trigonal La4Ir2O9 in P321, no. 150 | hybrid DFT (HSE06) | formation energy per atom: -2.5 eV/atom
tetragonal ZrTa8S in P4/nmm, no. 129 | DFT (r2SCAN) | formation energy per atom: -0.3 eV/atom
monoclinic NiCo2Te6 in C2/m, no. 12 | DFT (r2SCAN) | formation energy per atom: -0.1 eV/atom
tetragonal Sc3Rh4Hg2H in I4/mmm, no. 139 | DFT (r2SCAN) | formation energy per atom: -0.7 eV/atom
monoclinic CaLaNiTaO6 in Pc, no. 7 | r2SCAN+U | formation energy per atom: -3.1 eV/atom
IrSb3 in Im-3 | r2SCAN+rVV10 | formation energy per atom: -0.4 eV/atom [measured: formation enthalpy -182 kJ/mol, or -0.4716 eV/atom (powder, high-temperature direct synthesis calorimetry)]
tetragonal Zn2NiO4 in P4122, no. 91 | DFT (r2SCAN) | formation energy per atom: -1.3 eV/atom
monoclinic In2TeSe2 in C2, no. 5 | r2SCAN+rVV10 | formation energy per atom: -0.5 eV/atom